Simulation summary

Compound, Space group, System, measured, Method, Remark, Result
PbSb2O6-type MnSb2O6, -, -, "saturation moment per atom 0.5444 μB (powder, in a saturating field, 2.4 K, pulsed-field magnetisation up to 25 T)", GGA-PBEsol, -, magnetic moment 0.56 μB per atom
strontium iridium zinc oxide (SrIrZnO5), C2/c, "neutral Ir-on-Zn antisite defect, 32-atom cell", -, r²SCAN, doubtful, mean outward shift of the defect site's first shell of neighbours -0.045 Å; largest shift of a host atom 0.294 Å